cubic K3Bi, temperature: 300
functional: self-consistent phonons (a learned potential corrected by PBEsol, on DFT's structure as the potential relaxed it when warm)
static frequency of the softest superlattice mode at 300 K from SCPH using an interatomic potential corrected to PBEsol: 14 1/cm
static frequency of the softest cell-doubling phonon at 300 K (SCPH, PBEsol-corrected potential): 15 1/cm
static frequency of the lowest zone-centre optic mode at 300 K from SCPH using a potential corrected to PBEsol: 55 1/cm
static SCPH frequency of the lowest Γ-point optical mode (when that mode is polar) at 300 K with a PBEsol-corrected potential: 55 1/cm
σ^A(300 K) from SCPH with the geometry optimized by a PBEsol-corrected ML potential: 0.38
atomic volume at 300 K from SCPH with a PBEsol-corrected machine-learning potential: 40.69 Å3/atom
observed: K3Bi (P63/mmc): volume = 45.17 Å³/atom (diffraction)

LiCaLaSe3 (space group Imm2), temperature: 300
functional: self-consistent phonons (a learned potential corrected by PBEsol, on DFT's structure as the potential relaxed it when warm)
static frequency of the softest superlattice mode at 300 K from SCPH using an interatomic potential corrected to PBEsol: 24 1/cm
static frequency of the softest cell-doubling phonon at 300 K (SCPH, PBEsol-corrected potential): 38 1/cm
static frequency of the lowest zone-centre optic mode at 300 K from SCPH using a potential corrected to PBEsol: 72 1/cm
static SCPH frequency of the lowest Γ-point optical mode (when that mode is polar) at 300 K with a PBEsol-corrected potential: 72 1/cm
degree of anharmonicity at 300 K from SCPH with a PBEsol-corrected machine-learning potential: 0.28
atomic volume at 300 K from SCPH with a PBEsol-corrected machine-learning potential: 25.88 Å3/atom

Ag2BaSiTe4 (space group I-42m), temperature: 300
functional: self-consistent phonons (a learned potential corrected by PBEsol, on DFT's structure as the potential relaxed it when warm)
static frequency of the softest superlattice mode at 300 K from SCPH using an interatomic potential corrected to PBEsol: -16 1/cm
static frequency of the softest cell-doubling phonon at 300 K (SCPH, PBEsol-corrected potential): 12 1/cm
static frequency of the lowest zone-centre optic mode at 300 K from SCPH using a potential corrected to PBEsol: -16 1/cm
σ^A(300 K) from SCPH with the geometry optimized by a PBEsol-corrected ML potential: 0.40
atomic volume at 300 K from SCPH with a PBEsol-corrected machine-learning potential: 30.91 Å3/atom

tetragonal KN3 (space group #140), temperature: 300
functional: self-consistent phonons (a learned potential corrected by PBEsol, on DFT's structure as the potential relaxed it when warm)
static frequency of the softest superlattice mode at 300 K from SCPH using an interatomic potential corrected to PBEsol: 43 1/cm
static frequency of the softest cell-doubling phonon at 300 K (SCPH, PBEsol-corrected potential): 61 1/cm
static frequency of the lowest zone-centre optic mode at 300 K from SCPH using a potential corrected to PBEsol: 86 1/cm
σ^A(300 K) from SCPH with the geometry optimized by a PBEsol-corrected ML potential: 0.29
atomic volume at 300 K from SCPH with a PBEsol-corrected machine-learning potential: 16.98 Å3/atom
SCPH phonon free energy at 300 K using a machine-learned potential corrected to PBEsol: 47.7 meV per atom
observed: volume = 16.62 Å³/atom (diffraction)